According to RPBE against the same mixture relaxed again, Nb4CoSi (space group P4/mcc) (compare: mixture) has an E_RPBE(compound) − E_RPBE(competing-phase mixture) of 25 meV per atom.

According to an optimally tuned hybrid with spin-orbit coupling, CdKAs (space group P4/nmm, No. 129) has a computed VBM–CBM gap of 0.83 eV.

According to r2SCAN+rVV10, rhombohedral Sb has a V/N of 30.6 Å³/atom. In the lab, it shows a volume of 30.14 Å³/atom (diffraction).

According to r2SCAN+U+rVV10, a (11-22) slab of NiNaIO6 (space group P312, No. 149) has an electron affinity (semilocal DFT) of 5.71 eV and an ionization potential (semilocal DFT) of 7.67 eV.

At the r2SCAN+rVV10 level, the (121) surface of Cu4GeP8 (space group I41/a) shows an electron work function of 5.16 eV.

According to r2SCAN+rVV10, TcIn31Te16S32 (space group P1, No. 1) has a modulus of elasticity in shear of 13 GPa and a Young's modulus of elasticity of 32 GPa.

According to r2SCAN, a (0001) slab of HfCaO3 (space group R-3, No. 148) has a surface energy σ of 0.98 J/m^2.

At the r2SCAN level, MnTi2Hf (space group F-43m, No. 216) shows a V/N of 17.8 Å³/atom.

According to r2SCAN, MgFeSn4 (space group I4/mcm) has an incompressibility of 56 GPa.

According to HSE06, VBi15Ba24O64 (space group R3m, No. 160) has a computed E_gap with SO coupling of 3.02 eV.

According to r2SCAN, FeRh7 (space group Fm-3m) has a maximum local magnetic moment of 3.47 μB, a net magnetization of 0.00 T, an absolute DOS spin polarization at EF of 0.00 % and an energy by which FM order is favored over the best competing order of -81 meV per magnetic atom.

At the r2SCAN+rVV10 level, the (001) surface of Cr2TiO8 (space group C2/m) shows an electron affinity (semilocal DFT) of 6.96 eV and an ionization potential (semilocal DFT) of 8.75 eV.